First-principles data

According to hybrid DFT (HSE06), GaCoF6 (R-3) (+0.75% uniaxial strain along [0001]) has a total magnetic moment per atom of 0.50 μB per atom. According to DFT (PBEsol), Ni2Co3Cu3Al2 (Pm) has a calculated energy gap of 0.00 eV. At the r2SCAN+D3(BJ) level, ZrPt₂S₄Te₂ (C2/m, No. 12) shows an average nearest-neighbor distance at the 2-coordinate Zr site of 2.568 Å. According to rVV10, Ca6SO2F6 (P-31m) has a lowest optical-branch frequency at the BZ center (negative for an imaginary mode) of 71.49 cm-1. At the DD-RSH-CAM level, Sr2HfPtO6 (Fm-3m) (at 10 GPa) shows a calculated energy gap of 5.15 eV. At the DFT (r2SCAN) level, CaCo₂Sn₂ intermetallic (I4/mmm, No. 139) shows a D(E) averaged from about 0.2 eV below to about 0.2 eV above E_F of 0.476 states/eV per atom. At the PET-OMat-S (machine-learned potential) level, the titanium vanadium nitride TiV₂N (P4/nmm, No. 129) (lattice fixed to that of ZrV₂N) shows a polycrystalline shear modulus in the Voigt-Reuss-Hill approximation of 57.72 GPa, an E_Hill of 151.6 GPa, a second-order elastic constant C11 of 216.8 GPa, a second-order elastic constant C12 of 65.12 GPa, a second-order elastic constant C13 of 103.2 GPa and a second-order elastic constant C33 of 254.9 GPa. According to DFT (r2SCAN), Co2Al2Cu3 (I4mm) (remark: doubtful) has a D(E) averaged from about 0.2 eV below to about 0.2 eV above E_F of 0.414 states/eV per atom and a spin polarization ratio near the Fermi energy of -19.60 %. At the EAM (force field) level, CoPt₂Al₅ intermetallic (I4/mmm, No. 139) shows a lowest optical-branch frequency at the BZ center (negative for an imaginary mode) of 90.31 cm-1. At the PET-OMat-S (machine-learned potential) level, the titanium molybdenum tantalum carbide TiMoTaC₃ (P3m1, No. 156) shows an average volume per atom of 10.6 A^3/atom. According to LDA+U, H₄CuO₂Cl₂ (Pmna, No. 53) (at 2.5 gigapascals) has a total magnetic moment per atom of 0.11 μB per atom. According to PET-OMat-S (machine-learned potential), Ca₈Ir intermetallic (Fm3̄m, No. 225) has a formation enthalpy of -0.14 eV per atom. At the DFT (r2SCAN) level, beta-SnS (Cmcm, No. 63) ((001) plane strained biaxially by +3%) shows an elastic strain energy of 7.009 meV per atom and an average in-plane stress (tensile positive) of 1.462 GPa. According to revM11, HgZn3S4 (Amm2) (Imm2 order) has a calculated energy gap of 6.82 eV. Experiment gives unstrained FePt3 (Cu3Au type, Pm-3m) an ordered moment of 3.3 μB (for Fe, atomically ordered, neutron diffraction). According to r2SCAN+rVV10, FePt₃ intermetallic (I4/mmm, No. 139) ((001) plane strained biaxially by +0.75%) has a D(E) averaged from about 0.2 eV below to about 0.2 eV above E_F of 0.821 states/eV per atom, a Fermi-surface average of v_F of 3.269 10⁵ m/s, a spin polarization ratio near the Fermi energy of -18.46 %, a largest local magnetic moment (spin contribution) of 3.478 μB, an atomic orbital magnetic moment (most magnetic element) of 0.089 μB and an elastic strain energy of 1.486 meV per atom. According to vdW-DF, Ir₂Pt₃ intermetallic (R3̄m, No. 166) has a D(E) averaged from about 0.2 eV below to about 0.2 eV above E_F of 1.304 states/eV per atom. At the BEEF-vdW level, Ru₂Ni₃ intermetallic (Immm, No. 71) (remark: doubtful: it includes the strain energy of another functional's geometry) shows a formation enthalpy of 0.14 eV per atom. According to PET-OMat-S (machine-learned potential), Zn₄NiCuGa₂ intermetallic (P4/mmm, No. 123) has an average volume per atom of 14.5 A^3/atom. At the DFT (LDA) level, Rb₂SI₄ (I4/mmm, No. 139) (remark: doubtful) shows a hole conductivity effective mass (directional harmonic mean) of 4.132 m₀. At the DFT (PBEsol) level, GeSi3O8 (P2/m) shows an average volume per atom of 8.3 A^3/atom. According to DFT (r2SCAN), LuNiIn2 (Cmcm) (+1.2% biaxial strain in the (001) plane) has a D(E) averaged from about 0.2 eV below to about 0.2 eV above E_F of 0.388 states/eV per atom, an elastic strain energy of 1.858 meV per atom and an average in-plane stress (tensile positive) of 1.357 GPa. At the rev-vdW-DF2 level, AuAl intermetallic (P2₁/m, No. 11) (+1.5% uniaxial strain parallel to [001]) shows a D(E) averaged from about 0.2 eV below to about 0.2 eV above E_F of 0.242 states/eV per atom. At the DFT (PBEsol) level, In6GaAlN8 (P3m1) (-1.2% biaxial strain in the (0001) plane) shows an electron effective mass m* of 0.05 m₀. At the DFT (PBEsol) level, Sc4CSeS2 (Imma) (Imma order with 62% unlike pairs) shows a formation enthalpy of -1.62 eV per atom. According to DFT (PBEsol), Co₂NiCu intermetallic (P2₁/m, No. 11) (-1.5% uniaxial strain parallel to [100]) has a D(E) averaged from about 0.2 eV below to about 0.2 eV above E_F of 1.019 states/eV per atom, a spin polarization ratio near the Fermi energy of -66.91 %, a largest local magnetic moment (spin contribution) of 1.647 μB, an elastic strain energy of 1.947 meV per atom and a uniaxial stress (tension positive) of -3.983 GPa. According to rev-vdW-DF2, ordered Sn₀.₅Si₀.₅C (Pmm2, No. 25) has an average volume per atom of 15.4 A^3/atom. At the PET-OMAD-S (machine-learned potential) level, Sn2Zn3Se2Te3 (C2/m) shows a formation enthalpy of -0.29 eV per atom. According to hybrid DFT (HSE06), CuPbSeF (P4/nmm, No. 129) has a calculated energy gap of 1.74 eV. According to PBEsol+U, a freestanding sheet of AmOBr has a total magnetic moment per atom of 2.00 μB per atom. According to DFT (PBEsol), Mo₄Pt₅Pd intermetallic (P4/mmm, No. 123) has an average volume per atom of 14.9 A^3/atom. At the DFT (r2SCAN) level, MgGe2 (R-3m) shows a θ_D^el of 323.1 K. In experiments on SbTaO4 (Pna21), the band gap is 3.7 eV (powder, diffuse reflectance). At the B3LYP level, SbTaO4 (Cmc21) shows a calculated minimum direct energy gap of 4.450 eV.